Calculated properties

## tetragonal In₂S₃
r2SCAN meta-GGA results
pressure dependence ∂νi/∂P of the highest-frequency vibration: 8.5 cm-1/GPa
Gruneisen parameter of the highest phonon mode: 1.33
γ_min for phonon modes with ω ≥ 50 cm-1: -0.1
modulus of volume elasticity: 57 GPa
experiment: bulk modulus = 63 GPa (powder, high-pressure X-ray diffraction)

## C15 Co₂Zr
r2SCAN meta-GGA results
pressure dependence ∂νi/∂P of the highest-frequency vibration: 4.0 cm-1/GPa
Gruneisen parameter of the highest phonon mode: 2.03
γ_min for phonon modes with ω ≥ 50 cm-1: 0.9
modulus of volume elasticity: 166 GPa
experiment: bulk modulus = 153 GPa

## perovskite O₃RuY
r2SCAN meta-GGA results
pressure dependence ∂νi/∂P of the highest-frequency vibration: 5.6 cm-1/GPa
Gruneisen parameter of the highest phonon mode: 1.74
γ_min for phonon modes with ω ≥ 50 cm-1: 0.6
modulus of volume elasticity: 197 GPa

## orthorhombic CoO₃Tb
r2SCAN+U results
pressure dependence ∂νi/∂P of the highest-frequency vibration: 5.6 cm-1/GPa
Gruneisen parameter of the highest phonon mode: 1.80
γ_min for phonon modes with ω ≥ 50 cm-1: 0.2
modulus of volume elasticity: 220 GPa

## Cr₄GeSe₈ (F4̄3m, #216)
r2SCAN meta-GGA results
pressure dependence ∂νi/∂P of the highest-frequency vibration: 5.1 cm-1/GPa
Gruneisen parameter of the highest phonon mode: 0.94
γ_min for phonon modes with ω ≥ 50 cm-1: 0.0
modulus of volume elasticity: 54 GPa

## Ti6C3N2 (C2/m)
r2SCAN meta-GGA results
pressure dependence ∂νi/∂P of the highest-frequency vibration: 2.4 cm-1/GPa
Gruneisen parameter of the highest phonon mode: 0.74
γ_min for phonon modes with ω ≥ 50 cm-1: 0.74
modulus of volume elasticity: 227 GPa

## SrTeO₃·H₂O (P2₁/c, #14)
r2SCAN+rVV10 results
pressure dependence ∂νi/∂P of the highest-frequency vibration: -44.3 cm-1/GPa
Gruneisen parameter of the highest phonon mode: -0.57
γ_min for phonon modes with ω ≥ 50 cm-1: -0.9
modulus of volume elasticity: 42 GPa

## Ti3RuO8 (Immm)
r2SCAN meta-GGA results
remark: In frozen waves, with the same functional and other k-points, the mode nearest to the one at 33i cm⁻¹ lies at 15i, so that frequency is doubtful
pressure dependence ∂νi/∂P of the highest-frequency vibration: 5.1 cm-1/GPa
Gruneisen parameter of the highest phonon mode: 1.54
γ_min for phonon modes with ω ≥ 50 cm-1: -5.7
modulus of volume elasticity: 241 GPa

## elpasolite CuF₆K₂Na
r2SCAN meta-GGA results
pressure dependence ∂νi/∂P of the highest-frequency vibration: 10.5 cm-1/GPa
Gruneisen parameter of the highest phonon mode: 1.04
γ_min for phonon modes with ω ≥ 50 cm-1: 0.51
modulus of volume elasticity: 52 GPa

## antiperovskite CCo₃Sn (Pm3̄m, #221)
r2SCAN meta-GGA results
pressure dependence ∂νi/∂P of the highest-frequency vibration: 5.0 cm-1/GPa
Gruneisen parameter of the highest phonon mode: 1.87
γ_min for phonon modes with ω ≥ 50 cm-1: 1.62
modulus of volume elasticity: 218 GPa

## δ′-NTi₂
r2SCAN meta-GGA results
pressure dependence ∂νi/∂P of the highest-frequency vibration: 3.8 cm-1/GPa
Gruneisen parameter of the highest phonon mode: 1.13
γ_min for phonon modes with ω ≥ 50 cm-1: 0.47
modulus of volume elasticity: 191 GPa

## β-B₂HfO₅
r2SCAN meta-GGA results
pressure dependence ∂νi/∂P of the highest-frequency vibration: 5.0 cm-1/GPa
Gruneisen parameter of the highest phonon mode: 1.03
γ_min for phonon modes with ω ≥ 50 cm-1: 0.01
modulus of volume elasticity: 237 GPa
experiment: bulk modulus = 223 GPa (single crystal, synchrotron single-crystal X-ray diffraction in a diamond anvil cell)